Calculated properties

Q: What does EAM (force field) give for L10 NiFe ((001)-plane biaxial strain: +0.5%) (remark: without LO-TO splitting)?
A: The ω_max(Γ) is 515 cm^-1.

Task: estimate the RPBE result for marcasite-type RuAs2 (space group Pnnm).
Answer: atomic volume 18.0 Å³/atom
Experimentally, it has a volume of 16.61 Å³/atom (diffraction).

Task: estimate the LDA result for ordered In0.5Al0.5N (space group P3m1) ((0001)-plane biaxial strain: -0.75%).
Answer: frequency of the lowest Γ-point optical mode (negative values denote imaginary frequencies) 142.1 cm^-1

Q: What does r2SCAN+SOC give for AgAuTcCl6 (space group R3) (remark: doubtful: it includes the strain energy of another functional's geometry)?
A: The formation energy is -0.58 eV/atom.

Task: estimate the LDA result for MoNb7N8 (space group P2/m).
Answer: density of states within about 0.4 eV of the Fermi energy 0.485 states/eV per atom

Q: What does r2SCAN give for In2AsP (space group P-4m2) (+2% uniaxial strain along [001], other dimensions held)?
A: The computed bandgap energy is 0.18 eV.

Task: estimate the r2SCAN result for ScTlSeTe (space group R3m).
Answer: computed smallest valence-to-conduction band gap at the same k-point 1.145 eV

Task: estimate the MACE-MPA-0 (machine-learned potential) result for Ru2B3 (space group P63/mmc).
Answer: atomic volume 9.3 Å³/atom
Experiment gives it a volume of 9.36 Å³/atom (diffraction).

Task: estimate the rigid-ion Morse (force field) result for ilmenite-type MgSnO3 (space group R-3) (uniaxially strained by +1.5% along [0001]).
Answer: atomic volume 11.6 Å³/atom

Task: estimate the WC result for WMo3N4 (space group P-3m1) (remark: doubtful: it includes the strain energy of another functional's geometry).
Answer: formation energy -0.53 eV/atom

Task: estimate the PET-MAD-S 1.6+D3(BJ) (machine-learned potential) result for an isolated sheet of NbWReS6 (uniaxial strain of +1% in the sheet plane, transverse to the shortest primitive vector).
Answer: E_strained − E_unstrained 1.136 meV per atom and uniaxial stress (tension positive) 1.146 N/m

Q: What does PBEsol give for In2GaAs3 (space group I-4m2)?
A: The frequency of the lowest Γ-point optical mode (negative values denote imaginary frequencies) is 49.33 cm^-1.